Formula  Space group  Case  lab value  Theory  Remark  Result
zinc-blende GaP  -  -  Knoop hardness = 9.45 GPa (25 g load, varies by ±1550 MPa with indenter orientation), longitudinal speed of sound = 6.32 km/s (298 K), transverse speed of sound = 3.75 km/s, Debye temperature = 456 K (zincblende)  DFT (LDA)  -  Vickers hardness predicted by an empirical model 8.014 GPa; longitudinal acoustic velocity (polycrystalline average) 6.256 km/s; polycrystalline transverse sound velocity 3.569 km/s; Debye characteristic temperature from elastic data 434.6 K
bulk Janus 3R-MoSSe  -  -  -  r²SCAN+rVV10  -  elastic constant C33 45.05 GPa; elastic constant C44 15.06 GPa; ν_H 0.227
TiMoSe4  P-6m2, no. 187  -  -  DFT (PBE)  -  N(E) within ~0.4 eV of E_F 0.290 states/eV per atom
MgInNb6  Pm-3, no. 200  1/1 superlattice  -  PET-MAD-S 1.6 (machine-learned potential)  -  Hill-averaged shear modulus G_H 20.38 GPa; E_Hill 58.17 GPa; highest phonon frequency at q = 0 for the cell used in the calculation 271.8 1/cm
Hf2Zr2NbVN6  P3m1, no. 156  1/1 superlattice  -  PET-OMat-S (machine-learned potential)  not the ground state  compression modulus 244 GPa
AlInGa2Sb4  P222, no. 16  1/1 superlattice  -  DFT (r2SCAN)  -  average volume per atom 24.6 Å³/atom
MgCuCo2N  P4/mmm, no. 123  2/2 superlattice  -  DFT (PBE)  -  average volume per atom 12.0 Å³/atom
MoWSi4  P4/mmm, no. 123  1/1 superlattice  -  DFT (PBEsol)  -  heat of formation -0.52 eV/atom
MoWAl2N4  P3m1  2 + 2 superlattice  -  DFT (PBEsol)  -  heat of formation -0.69 eV/atom
paraelectric hexagonal YMnO3  -  -  YMnO3 (hexagonal ferroelectric, P63cm): ordered moment = 3 μB (for Mn, neutron diffraction)  DFT (r2SCAN)  -  maximum atom-resolved spin moment 3.711 μ_B
GaS  -  two-dimensional (2D) nanosheet  -  HSE06@PBE  -  computed lowest direct bandgap 3.728 eV
HgZnSeS  R3m, no. 160  2/2 superlattice  -  DFT (PBE)  -  heat of formation -0.42 eV/atom
MgSnO3  Cm, no. 8  -  -  DFT (PBEsol)  -  average distance from Sn to its 4 nearest neighbors 2.073 Å
PtS2  -  sheet  -  PBE+D3(BJ)  -  E_vac − E_CBM 4.52 eV
Zn4S2TeSe  P-4m2, no. 115  2/2 superlattice  -  PET-OMat-S (machine-learned potential)  -  heat of formation -0.67 eV/atom
Zr2TaNbN4  Cm, no. 8  1/1 superlattice  -  DFT (r2SCAN)  -  D_calc 9.408 g/cm3; mean nearest-neighbour distance 2.221 Å; lattice parameter a 12.26 Å; b-axis lattice constant 3.068 Å; c lattice constant 5.331 Å; β angle of the conventional unit cell 115.6 °
Y3SiGeF  P-4m2  2 + 2 superlattice  -  PET-MAD-S 1.6 (machine-learned potential)  -  compression modulus 69 GPa
Sb2SeTe2  -  sheet, two layers, parallel, Se over a deeper Te  -  HSE06@PBE  -  computed lowest direct bandgap 0.637 eV
NbSSe  -  two-dimensional (2D) nanosheet  -  DFT (r2SCAN)  doubtful  work function Φ 5.96 eV
Ta2NbCN2  Amm2, no. 38  -  -  PET-MAD-S 1.6 (machine-learned potential)  -  average volume per atom 11.6 Å³/atom
ZrTi  P-3m1, no. 164  2/2 superlattice  -  DFT (PBEsol)  -  D_calc 5.920 g/cm3; mean nearest-neighbour distance 2.905 Å; lattice parameter a 3.035 Å; c lattice constant 9.783 Å; average distance from Zr to its 12 nearest neighbors 3.075 Å; average distance from Ti to its 12 nearest neighbors 2.970 Å
NbSiCSn  Pmn21  -  -  DFT (PBEsol)  -  average volume per atom 15.4 Å³/atom
TiGaAl2Sb4  P-4m2  -  -  rVV10  -  net magnetization 0.12 μB/atom
ErSc  P-6m2, no. 187  -  -  r²SCAN+D3(BJ)-ATM  doubtful  average volume per atom 28.4 Å³/atom
Ta3AsP2  Imm2, no. 44  -  -  DFT (PBE)  -  average volume per atom 16.5 Å³/atom
2H-CuScO2  P63/mmc  -  -  DFT (LDA)  -  electron effective mass 1.03 mₑ
LiSc  P4/mmm, no. 123  3/3 superlattice  -  DFT (LDA)  -  N(E) within ~0.4 eV of E_F 1.129 states/eV per atom
HfSTe  C2/m, no. 12  -  -  r²SCAN+D3(BJ)  -  D_calc 6.898 g/cm3; mean nearest-neighbour distance 2.646 Å; lattice parameter a 14.35 Å; b-axis lattice constant 3.755 Å; c lattice constant 6.524 Å; β angle of the conventional unit cell 112.1 °
WSTe  -  sheet  -  HSE06@PBE  -  computed lowest direct bandgap 2.279 eV
TaS2  -  sheet, two layers, turned 180°, S over S  -  DFT (PBEsol)  -  N(E) within ~0.2 eV of E_F 0.743 states/eV per atom
Mo2S2TeSe  R3m, no. 160  1/1 superlattice  -  DFT (LDA)  -  average volume per atom 19.3 Å³/atom
VTe2  -  two-dimensional (2D) nanosheet, untwisted bilayer, Te over a subsurface Te site of the other layer  -  DFT (LDA)  -  N(E) within ~0.2 eV of E_F 0.834 states/eV per atom; maximum atom-resolved spin moment 0.000 μ_B